ThCr2Si2-type BaCo2As2: calculated and measured properties

### Lattice constant a
| source | value | notes |
|---|---|---|
| r²SCAN | 3.979 Å | calculated |
| PBE | 3.973 Å | calculated |
| lab | 3.957 Å | ThCr2Si2-type body-centred tetragonal, diffraction |
| lab | 3.958 Å | ThCr2Si2-type tetragonal, x-ray diffraction |
| lab | 3.954 Å | ThCr2Si2-type body-centered tetragonal, 300 K, powder XRD |
| lab | 3.954 Å | powder X-ray diffraction |

### Lattice constant c
| source | value | notes |
|---|---|---|
| PBE | 12.58 Å | calculated |
| r²SCAN | 12.42 Å | calculated |
| lab | 12.67 Å | ThCr2Si2-type tetragonal, x-ray diffraction |
| lab | 12.652 Å | powder X-ray diffraction |
| lab | 12.641 Å | ThCr2Si2-type body-centered tetragonal, 300 K, powder XRD |
| lab | 12.646 Å | single crystal, 295 K, single-crystal X-ray diffraction |

### Debye temperature
| source | value | notes |
|---|---|---|
| r²SCAN | 306 K | calculated |
| lab | 302 K | calorimetric, T^3 term of low-temperature heat capacity |

### Band gap
| source | value | notes |
|---|---|---|
| PBE | 0.00 eV | calculated |
| AM05 | 0.00 eV | calculated |
| r2SCAN+rVV10 | 0.00 eV | calculated |
| LDA | 0.00 eV | calculated |
| HSE06 | 0.00 eV | calculated |
| RPBE | 0.00 eV | calculated |
| r²SCAN | 0.00 eV | calculated |
| MS2 | 0.00 eV | calculated |
| lab | 0 eV | a metal, no gap |